Al<sub>2</sub>Ga<sub>2</sub>N<sub>3</sub>As (Cm, No. 8) was studied in PBEsol, where its cell volume per atom equals 13.5 Å³/atom.
Mg2Zn3O5 (Imm2) was studied in PBEsol+U, where its electron band mass equals 0.27 mₑ.
Sn<sub>2</sub>AuNi (P-3m1, No. 164) was studied in OFR2, where its DOS within ~0.2 eV of E<sub>F</sub> equals 0.441 states/eV per atom and its Fermi velocity averaged over the Fermi surface equals 7.455 10⁵ m/s.
InSrCsBr<sub>6</sub> (P312, No. 149) was studied in HSE06+BSE, where its ground-state direct-exciton binding energy equals 1.748 eV and its photon energy of the first optically allowed exciton resonance equals 2.732 eV.
Within HSE06, CSi<sub>3</sub> (Pmmn, No. 59) is found to have a computed E<sub>gap</sub> of 0.00 eV.
GaCsS<sub>2</sub> (I4/mcm, No. 140) was studied in HSE06+BSE, where its 589 nm refractive index with excitonic contributions included equals 2.331.
Experiment gives Zr2Si (I4/mcm) a volume of 19.29 Å³/atom (diffraction). Within r²SCAN+SOC, Zr<sub>2</sub>Si (I4/mcm, No. 140) is found to have a cell volume per atom of 19.4 Å³/atom.
Within PBEsol, Bi<sub>2</sub>In<sub>2</sub>NiAg (F222, No. 22) is found to have a formation enthalpy of 0.04 eV per atom.
Within WC, AgNb<sub>8</sub> (I4/mmm, No. 139) (+1% biaxial strain in the (001) plane) is found to have a DOS within ~0.2 eV of E<sub>F</sub> of 0.998 states/eV per atom.
Within PET-OMat-S (machine-learned potential), AgLiIn2Se4 (I-4) is found to have a min. optical phonon freq. at Γ (imag. as negative) of 40.29 cm^-1.
AlWSeS<sub>3</sub> (Amm2, No. 38) was studied in SevenNet-l3i5 (machine-learned potential), where its cell volume per atom equals 20.3 Å³/atom.
SnCl<sub>3</sub>Br (Pmn2<sub>1</sub>, No. 31) was studied in revM11, where its computed E<sub>gap</sub> equals 9.56 eV.
HfTiSi2S8 (I-4m2) (-2.25% uniaxial strain along [100]) was studied in PBEsol (remark: doubtful), where its static dielectric constant κ equals 18.6.
Within r2SCAN, Al<sub>3</sub>GaInN<sub>5</sub> (R3m, No. 160) (+1.5% biaxial strain in the (0001) plane) is found to have a cell volume per atom of 11.9 Å³/atom.
Within PBEsol, PtRhIrTi (Pmmm, No. 47) (+3% uniaxial strain along [100]) (remark: without LO-TO splitting) is found to have a maximum zone-center phonon frequency (no LO-TO splitting) of 221 cm^-1.
Na2Li2HfO4 (C2/m) was studied in MACE-MPA-0 (machine-learned potential), where its cell volume per atom equals 12.4 Å³/atom.